Compound  Space group  Case  experiment  Functional  Theoretical VBM–CBM gap [eV]
InAl2P2N  I-4m2  -  -  HSE06@PBE  1.17
KF  Fm-3m  at 5 GPa  KF (Fm-3m) at ambient pressure: band gap = 10.9 eV  rSCAN  7.52
wulfenite (lead molybdate)  -  -  -  HSE06@PBE  3.81
luzonite Ga0.75Al0.25As  P-43m, cubic  -  Ga0.75Al0.25As (alloy, F-43m): band gap = 1.81 eV (film, 300 K, direct, reflectivity)  GLLB-SC  1.48
alpha-NiS  P63/mmc  -1.6% uniaxial strain along [1-100]  unstrained NiS (hexagonal NiAs-type, low-temperature phase, P63/mmc): band gap = 0.15 eV (single crystal, optical reflectivity)  GGA-PBEsol  0.00
CdCl2-type cadmium bromide  -  -  band gap = 4.5 eV  HSE06@PBE  3.80
TiPdSi  F-43m, cubic  at the lattice parameters of HfPdSi  -  rev-vdW-DF2  0.72
AlSb (aluminum antimonide)  -  -  band gap = 1.6 eV (sphalerite, 298 K)  GGA-PBEsol  1.13